Within vdW-DF3-opt2, YAu$_{3}$ (Pmmn) is found to have an average volume per atom of 19.7 A^3/atom.
strontium hexaboride (Pm-3m) was studied in HSE06, where its average volume per atom equals 10.5 A^3/atom.
When Cs2Hg6S7 (P42nm) is measured, the volume is 27.62 Å³/atom (215 K, diffraction). Within vdW-DF2, Cs$_{2}$Hg$_{6}$S$_{7}$ (P4$_{2}$nm) is found to have an average volume per atom of 31.6 A^3/atom.
In the lab, KCu3S2 (C2/m) shows a volume of 18.23 Å³/atom (diffraction). Within r2SCAN, KCu$_{3}$S$_{2}$ (C2/m) is found to have an average volume per atom of 17.8 A^3/atom.
Within PET-OMat (a learned potential that was trained on PBE), at its own relaxed structure and not DFT's, Heusler Co$_{2}$FeGe is found to have an average volume per atom of 11.8 A^3/atom.
In the lab, Ni (Fm-3m) shows a volume of 10.94 Å³/atom (diffraction). gamma-nickel was studied in vdW-DF3-opt2, where its average volume per atom equals 10.6 A^3/atom.
silver tungstate (Pnn2) was studied in HSE06+D3, where its average volume per atom equals 13.5 A^3/atom.
Experimentally, BaGd2ZnO5 (Pnma) has a volume of 14.34 Å³/atom (diffraction). BaGd$_{2}$ZnO$_{5}$ (Pnma) was studied in BLYP, where its average volume per atom equals 15.2 A^3/atom.
In the lab, Tl3PS4 (Pnma) shows a volume of 26.53 Å³/atom (diffraction). Within r²SCANh, thallium tetrathiophosphate (Pnma) is found to have an average volume per atom of 27.8 A^3/atom.
Experiment gives TiRh3 (Pm-3m) a volume of 13.96 Å³/atom (diffraction). L12 TiRh$_{3}$ was studied in revPBE, where its average volume per atom equals 14.4 A^3/atom.
Experiment gives Zn (P63/mmc) a volume of 15.21 Å³/atom (diffraction). hcp Zn (P63/mmc) was studied in r²SCAN0, where its average volume per atom equals 14.8 A^3/atom.
In experiments on CsSCN (Pnma), the volume is 26.31 Å³/atom (diffraction). cesium thiocyanate (Pnma) was studied in optB86b-vdW, where its average volume per atom equals 25.6 A^3/atom.
Within rVV10, Ti$_{2}$GaN MAX phase is found to have an average volume per atom of 13.3 A^3/atom.
When Zr2Co (I4/mcm) is measured, the volume is 18.62 Å³/atom (diffraction). Zr$_{2}$Co (I4/mcm) was studied in r²SCAN0, where its average volume per atom equals 19.9 A^3/atom.
Measurements on LaS (Fm-3m) find a volume of 24.24 Å³/atom (diffraction). Within PBEsol, at 300 K with vibrations, on the crystal relaxed again in that, B1 lanthanum monosulfide is found to have an average volume per atom of 24.7 A^3/atom.
Within r²SCAN+D3, sulvanite Cu3NbSe4 (P-43m) is found to have an average volume per atom of 22.0 A^3/atom.
Measurements on Co2MnSi (Fm-3m) find a volume of 11.09 Å³/atom (diffraction). Within optB86b-vdW, Heusler Co$_{2}$MnSi (Fm-3m) is found to have an average volume per atom of 11.0 A^3/atom.
As measured, TbN (Fm-3m) has a volume of 15.01 Å³/atom (diffraction). NaCl-type terbium nitride was studied in vdW-DF2, where its average volume per atom equals 16.0 A^3/atom.
Experiment gives Li2In2GeSe6 (Cc) a volume of 25.68 Å³/atom (296 K, diffraction). Li$_{2}$In$_{2}$GeSe$_{6}$ (Cc) was studied in r²SCANh, where its average volume per atom equals 26.4 A^3/atom.
When SrSO4 (Pnma) is measured, the volume is 12.78 Å³/atom (diffraction). celestine (SrSO4) (Pnma) was studied in PBEsol, where its average volume per atom equals 12.7 A^3/atom.
Experimentally, LiCa3OsO6 (R-3c) has a volume of 12.17 Å³/atom (290 K, diffraction). LiCa$_{3}$OsO$_{6}$ (R-3c) was studied in SCAN, where its average volume per atom equals 12.0 A^3/atom.
Experiment gives La2ZrS5 (Pnma) a volume of 21.71 Å³/atom (100 K, diffraction). La2ZrS5 (Pnma) was studied in revTPSS, where its average volume per atom equals 21.8 A^3/atom.
YCu (Pm-3m) was studied in PET-MAD (a learned potential that was trained on r²SCAN), at its own relaxed structure and not DFT's, where its average volume per atom equals 20.8 A^3/atom.
Experimentally, LiGaS2 (Pna21) has a volume of 19.90 Å³/atom (diffraction). Within r2SCAN, beta-NaFeO2-type lithium thiogallate is found to have an average volume per atom of 20.1 A^3/atom.
As measured, FeCl2 (R-3m) has a volume of 21.91 Å³/atom (diffraction). lawrencite (ferrous chloride) was studied in revPBE (remark: it relaxed far from the starting structure), where its average volume per atom equals 29.9 A^3/atom.
When MoI2 (Cmce) is measured, the volume is 34.64 Å³/atom (diffraction). molybdenum diiodide (Cmce) was studied in B3LYP (remark: it relaxed far from the starting structure), where its average volume per atom equals 44.4 A^3/atom.
As measured, MnPt (P4/mmm) has a volume of 13.79 Å³/atom (diffraction). platinum manganese (P4/mmm) was studied in r2SCAN, where its average volume per atom equals 15.1 A^3/atom.
Within BLYP, Ce$_{7}$Ni$_{3}$ (P6$_{3}$mc) is found to have an average volume per atom of 26.4 A^3/atom.
In the lab, Tl6SeI4 (P4/mnc) shows a volume of 37.04 Å³/atom (diffraction). Within SCAN, thallium selenoiodide (P4/mnc) is found to have an average volume per atom of 38.3 A^3/atom.
D022 VAl3 (I4/mmm) was studied in LDA, where its average volume per atom equals 14.0 A^3/atom.
Experiment gives FeGe (P213) a volume of 12.89 Å³/atom (diffraction). hexagonal iron germanide (P6/mmm) was studied in MS2, where its average volume per atom equals 13.9 A^3/atom.
In the lab, YAlO3 (P63/mmc) shows a volume of 12.34 Å³/atom (diffraction). hexagonal yttrium orthoaluminate was studied in r²SCAN+D3, where its average volume per atom equals 11.7 A^3/atom.